Simulation summary

1. Al₅Ni (P4/mmm, #123): EAM (force field) wavenumber of the lowest-lying optical phonon at the Brillouin zone centre (negative if imaginary) 82.03 1/cm
2. SnSiSSe3, sheet, on the lattice of SnGeSSe3: PBEsol wavenumber of the lowest-lying optical phonon at the Brillouin zone centre (negative if imaginary) 85.69 1/cm
3. B₂Co₃Hf₂Pt₃ (P4mm, #99), using the Hf₂Rh₃Pt₃B₂ cell parameters: PBE average nearest-neighbour interatomic distance 2.227 Å, average first-shell bond length around the Co site 1.988 Å
4. NaLuTi2O6 (Amm2), at 7.5 GPa: HSE06 computed direct gap E_g,dir 4.474 eV
5. AlO₈Sc₃Zn₂ (R3̄m, #166), (0001) in-plane biaxial strain of -1%: PBEsol relative change in the (0001) interplanar spacing 0.679 %
6. LuGaPAs (Pmm2): PBEsol ΔH_f -0.51 eV per atom
7. Ga2Se2Te (R-3m): PBE+D3(BJ) electronic DOS in a window of about ±0.2 eV centered on the Fermi energy 0.293 states/eV per atom
8. MnO₄V₂ (Fd3̄m, #227): PBEsol largest local spin magnetic moment μ_spin 4.003 Bohr magnetons; vs measured: ordered moment = 4.2 μB (for Mn, roughly, at 5 K, by neutron diffraction, on a powder)
9. rutile HfO2 (P42/mnm): LDA computed direct gap E_g,dir 3.866 eV; vs measured: HfO2 (phase not stated): smallest direct gap = 5.9 eV
10. PbSeTeZn (P3m1, #156): WC electron effective mass 0.39 m_0
11. CrO₄Ru (Pc, #7): r2SCAN largest local spin magnetic moment μ_spin 2.740 Bohr magnetons
12. Pt2Mo-type Ni₂V (Immm, #71), ε_[100] = -1%, uniaxial: PBEsol wavenumber of the lowest-lying optical phonon at the Brillouin zone centre (negative if imaginary) 189.5 1/cm
13. ordered Cu₃Al₀.₅Ga₀.₅ (Pmm2, #25), 10 GPa: LDA computed E_g 0.00 eV
14. GaIn₂Sb₃ (P3m1, #156): r²SCAN+D4 V/N 32.7 Å3/atom
15. wurtzite AsGa (P6₃mc, #186), -2.25% [112̄0] uniaxial strain, lateral dimensions fixed: GW (G₀W₀@PBE) computed direct gap E_g,dir 1.423 eV; vs measured: unstrained AsGa (cubic, F-43m): band gap = 1.35 eV
16. CuGaS₂ (P3m1, #156): MACE-MPA-0 (machine-learned potential) bulk modulus 67 GPa; vs measured: CuGaS2 (chalcopyrite, I-42d): bulk modulus = 94 GPa
17. Ga3AlAs3Sb (Cm), -0.8% uniaxial strain along [001]: r2SCAN electron effective mass 0.08 m_0
18. ordered Sn₀.₅Si₀.₂₅Ge₀.₂₅O₂ (Pmmn, #59): MACE-MPA-0 (machine-learned potential) V/N 10.7 Å3/atom
19. As₂S₂SnTe₂ (I4̄m2, #119): MACE-MPA-0 (machine-learned potential) V/N 25.7 Å3/atom
20. PtNi3Al4 (P4/mmm), +1% biaxial strain in the (100) plane: PBE unit-cell edge length c 2.975 Å, theoretical density 7.727 g cm⁻³, average nearest-neighbour interatomic distance 2.525 Å, min. Pt–1NN distance 2.624 Å, longest center-to-vertex distance in the Pt coordination polyhedron 2.978 Å, relative change in the (100) interplanar spacing -1.425 %
21. B₂InSb₃ (Fmm2, #42): rVV10 ΔH_f 0.75 eV per atom
22. NaTlCl3 (Fm-3m): MACE-MPA-0 (machine-learned potential) ΔH_f -1.13 eV per atom
23. FeInNP (Pmm2, #25), (001) in-plane biaxial strain of -1.5%: PET-OMAD-S (machine-learned potential) V/N 15.0 Å3/atom
24. Al6C5 (C2/m): SevenNet-0 (machine-learned potential) V/N 11.1 Å3/atom
25. Sb4S3Te3 (P2/m): PBE+D3(BJ) wavenumber of the lowest-lying optical phonon at the Brillouin zone centre (negative if imaginary) -25.10 1/cm
26. RhPtNi3Al10 (Pm): PBE electronic DOS in a window of about ±0.4 eV centered on the Fermi energy 0.400 states/eV per atom
27. Mo₂N₃W (P6̄m2, #187), (112̄0) in-plane biaxial strain of -2%: PET-OMat-S (machine-learned potential) V/N 9.9 Å3/atom
28. Se₃W (P4̄2₁m, #113): PET-MAD-S 1.6 (machine-learned potential) V/N 38.7 Å3/atom
29. AsVSe4 (P-6m2): LDA spin polarisation in the vicinity of the Fermi level -20.20 %, largest local spin magnetic moment μ_spin 0.770 Bohr magnetons
30. N₂OSiTi (Cc, #9), (010) in-plane biaxial strain of +2.4%: PBEsol strain energy per atom 8.678 meV per atom, direction-averaged in-plane stress σ_ip (positive for tension) 4.453 GPa
31. Cu₃In₅SbSn₃ (Amm2, #38), ε_[010] = -0.8%, uniaxial: PBEsol V/N 23.3 Å3/atom
32. alpha-MnTe (P63/mmc), +0.5% uniaxial strain along [1-100]: MACE-MPA-0 (machine-learned potential) strain energy per atom 0.084 meV per atom, uniaxial tensile stress (negative in compression) 0.225 GPa